DFT results

When In2Al2P3Bi [Amm2] is calculated with DFT (r2SCAN), the calculated Eg (direct) is 0.439 eV.

When Cs2SeI4 [I4/mmm] ((001) plane strained biaxially by +1.2%) is calculated with DD-RSH-CAM, the calculated Eg (direct) is 3.698 eV.

When Bi3AsTe6 [R3m] is calculated with HSEsol, the calculated Eg (direct) is 0.573 eV.

When TiZr3SSe7 [P3m1] ((0001) plane strained biaxially by -0.5%) is calculated with HSE06+D3, the calculated Eg (direct) is 0.868 eV, the elastic strain energy is 0.524 meV/atom and the average in-plane stress (σxx + σyy)/2 (tensile > 0) is -0.746 GPa.

We ran DFT (LDA) on CsAgCl2 [R-3m] and found that its calculated Eg (direct) is 3.778 eV.

We ran DFT (LDA) on the potassium indium gallium hydride K2InGaH4 [Amm2] and found that its calculated Eg (direct) is 1.213 eV.

Experiment gives unstrained K2ThCu2S4 (C2/m) an optical gap of 2.17 eV (at an unstated temperature, by optical spectroscopy). When the potassium thorium copper sulfide K2ThCu2S4 [C2/m] ((100) biaxial strain, ε∥ = +1.5%, ε⊥ = 0) is calculated with hybrid DFT (HSE06), the calculated Eg (direct) is 2.087 eV.

When the calcium molybdenum oxide Ca3MoO6 [R3] is calculated with hybrid DFT (HSE06), the calculated Eg (direct) is 4.170 eV.

When AuCuIn2O4 [P-6m2] (at 4 GPa) is calculated with hybrid DFT (HSE06), the calculated Eg (direct) is 2.689 eV.

When K2Na2SiO4 [C2/m] is calculated with evGW0@r2SCAN, the calculated Eg (direct) is 2.056 eV.

When the scandium gallium aluminum nitride Sc2GaAl2N5 [R-3m] (lattice fixed to that of Sc2InAl2N5) is calculated with hybrid DFT (HSE06), the calculated Eg (direct) is 2.713 eV.

We ran DFT-PBEsol on Ga3B4P7 [R3m] (remark: doubtful: the gap is so narrow that the bands may be crossed or inverted) and found that its calculated Eg (direct) is 0.902 eV.